Calculated properties

## Y2GeSiO7 (space group Cm)
DFT (PBE) results
volume: 13.9 Å³/atom

## fcc copper
PBE+D3(BJ) results
near-Fermi-level density of states (DOS, window half-width ≈ 0.2 eV): 0.293 states/eV per atom
average electron speed at the Fermi level: 11.07 10⁵ m/s

## rhombohedral SiGe (space group R-3m), -0.5% (0001) biaxial strain
DFT (PBEsol) results
relative change in the (0001) interplanar spacing: 0.214 %

## tetragonal lead zirconate (space group I4/m)
WC results
calculated minimum direct energy gap: 2.213 eV

## hexagonal LaYH6O6 (space group P-6), -2.4% (0001) biaxial strain
MS2 results
volume: 9.0 Å³/atom

## monoclinic VSnTe4 (space group P2/m)
HSEsol results
maximum spin magnetic moment on a single atom: 1.836 μB

## MgCd2ZnSe4 (space group I-4)
DFT (PBEsol) results
remark: doubtful: it includes the strain energy of another functional's geometry
formation energy from the elements: -0.74 eV per atom

## monoclinic Sn5GeSi10 (space group P2), +1% (100) biaxial strain
GFN1-xTB (tight binding) results
strain energy per atom: 1.388 meV atom⁻¹
average in-plane normal stress (+ tensile, − compressive): 0.895 GPa

## tetragonal Ni2SeO (space group P4/mmm), at 7.5 GPa
WC results
total magnetic moment per atom: 0.00 μB per atom

## tetragonal Hg2SeS (space group P-4m2), -3.6% (100) biaxial strain
SevenNet-l3i5 (machine-learned potential) results
remark: without LO-TO splitting
highest optical phonon frequency at Γ: 227 cm^-1

## tetragonal Na2CdPbO4 (space group I-4m2), at 3 GPa
DFT (PBEsol) results
bulk elastic modulus: 100 GPa

## cadmium thiogallate (CdGa2S4), -1.5% uniaxial strain parallel to [100]
PET-MAD-S 1.6 (machine-learned potential) results
strain energy per atom: 0.677 meV atom⁻¹
uniaxial tensile stress (negative in compression): -0.602 GPa

## K2HgSnI6 (space group P4/mmm)
MS2 results
calculated E_gap: 0.00 eV

## ReB2-type RuB2 (space group P63/mmc)
DFT (LDA) results
near-Fermi-level density of states (DOS, window half-width ≈ 0.2 eV): 0.354 states/eV per atom

## Zr2In3Al3 (space group P-4m2), +3% uniaxial strain along [001], other dimensions held
PET-OMAD-S (machine-learned potential) results
strain energy per atom: 6.241 meV atom⁻¹
uniaxial tensile stress (negative in compression): 3.462 GPa

## monoclinic WMo3S6Se2 (space group Pm), +1% uniaxial strain parallel to [010]
GW (G0W0 from PBE) results
calculated minimum direct energy gap: 1.903 eV

## orthorhombic Fe3Co4Pt (space group Cmmm), -1.2% uniaxial strain parallel to [001]
DFT (PBEsol) results
longest Pt–X distance (X = first-shell neighbor): 2.663 Å
average transverse strain: 0.506 %

## FeRe2CSn (space group P4/mmm)
MACE-MPA-0 (machine-learned potential) results
remark: not the ground state
volume: 13.0 Å³/atom

## In2NBr (space group R3m), at 2 GPa
DFT (PBEsol) results
volumetric strain: -5.874 %

## rhombohedral Ru2IrNiSi8 (space group R3m)
DFT (PBE) results
cell length a: 3.887 Å
lattice parameter c: 40.87 Å
mass density: 6.312 g/cm^3
average nearest-neighbour interatomic distance: 2.412 Å
d_min(Ir–first shell): 2.414 Å
longest Ir–X distance (X = first-shell neighbor): 2.539 Å

## orthorhombic FeCoB (space group Fmmm), -0.8% (100) biaxial strain
MACE-MPA-0 (machine-learned potential) results
strain energy per atom: 1.704 meV atom⁻¹
average in-plane normal stress (+ tensile, − compressive): -3.907 GPa

## In2GaAlO6 (space group R3)
DFT (LDA) results
average electron effective mass: 0.23 m0

## trigonal In2GaNAs2 (space group P3m1)
DFT (r2SCAN) results
remark: doubtful: it includes the strain energy of another functional's geometry
formation energy from the elements: -0.19 eV per atom

## NbW3S8 (space group Pmm2)
r2SCAN+D3(BJ) results
volume: 18.2 Å³/atom

## monoclinic SiTe3O (space group Cm)
r2SCAN+rVV10 results
near-Fermi-level density of states (DOS, window half-width ≈ 0.2 eV): 0.284 states/eV per atom

## tetragonal K2BaGeO4 (space group I-4), at 6 GPa
DFT (PBEsol) results
mass density: 4.342 g/cm^3
average nearest-neighbour interatomic distance: 2.085 Å
d_min(Ge–first shell): 1.765 Å
longest Ge–X distance (X = first-shell neighbor): 1.765 Å
volumetric strain: -15.61 %

## Fe2CoPt3Ni2 (space group Pmmm)
LAK results
remark: doubtful: it includes the strain energy of another functional's geometry
formation energy from the elements: -0.28 eV per atom

## β-CuPd, -1% (001) biaxial strain
AM05 results
calculated E_gap: 0.00 eV
lab value: unstrained CuPd (Pm-3m): band gap = 0 eV (metallic, no gap)

## B2 nickel monosilicide
DFT (PBEsol) results
mass density: 6.523 g/cm^3
average nearest-neighbour interatomic distance: 2.430 Å
cell length a: 2.806 Å
mean bond length between the Ni site and its 8 nearest neighbours: 2.430 Å
lab value: NiSi (B31 (MnP type), Pnma): density = 5.86 g/cm³

## hexagonal BeReN2 (space group P63/mmc)
DFT (PBEsol) results
near-Fermi-level density of states (DOS, window half-width ≈ 0.2 eV): 0.508 states/eV per atom

## AlH3 (space group R-3c)
DFT (LDA) results
volume: 7.8 Å³/atom
lab value: AlH3 (Pnnm): volume = 9.52 Å³/atom (293 K, diffraction)

## AuCo2AlO4 (space group C2/m)
DFT (PBEsol) results
mean bond length between the Au site and its 2 nearest neighbours: 2.063 Å